DFT-HSE06 gives dicobalt silicide (Co2Si) (space group Fm-3m) (+2% biaxial strain in the (001) plane) a net moment of 0.4 μB per atom.

mBEEF predicts that Ti3Ge (space group Pm-3n) (on the lattice of Ti3Sn) has a net moment of 0.9 μB per atom.

DFT-PBEsol gives Fe2CuAl3 (space group P4/mmm) a net moment of 0.1 μB per atom.

DFT-PBEsol gives Sc6Cr2InS3 (space group C2/m) (remark: not the ground state) a net moment of 0.7 μB per atom.

DFT (LDA) predicts that Heusler Co2MnGa (space group Fm-3m) (+0.8% uniaxial strain along [110]) has a net moment of 1.0 μB per atom. In experiments on unstrained Co2MnGa (L21 full Heusler (Cu2MnAl type), Fm-3m), the saturation moment per atom is 1.012 μB (magnetometry).

r2SCAN+SOC gives L12 Ni3Pt (space group Pm-3m) (-2% biaxial strain in the (110) plane) a net moment of 0.7 μB per atom. As measured, unstrained Ni3Pt (Cu3Au type, Pm-3m) has a saturation moment per atom of 0.415 μB (0 K, ordered state).

DFT-PBEsol predicts that B2 CoTi (space group Pm-3m) (+2.25% shear strain between [001] and [110]) has a net moment of 0.4 μB per atom.

DFT-PBEsol gives W3Co (space group Pm-3n) (on the lattice of V3Co) (remark: doubtful: two programs disagree under PBEsol) a net moment of 0.0 μB per atom.

DFT-PBEsol gives L12 Pd3Cr (-1.5% uniaxial strain along [001]) a net moment of 0.0 μB per atom.

LAK gives GaCoMn2 (space group F-43m) (+2.4% biaxial strain in the (111) plane, other dimensions held) a net moment of 2.0 μB per atom. As measured, unstrained GaCoMn2 (F-43m) has a saturation moment per atom of 0.495 μB (polycrystal, 5 K, SQUID).

DFT-PBEsol gives antiperovskite tetramanganese nitride a net moment of 0.3 μB per atom. Experiment gives Mn4N (Pm-3m) a saturation moment per atom of 0.234 μB (4.2 K, ferromagnetic component, neutron diffraction).

DFT-r2SCAN predicts that Mn2MgO3 (space group Immm) (remark: not the ground state) has a net moment of 1.7 μB per atom.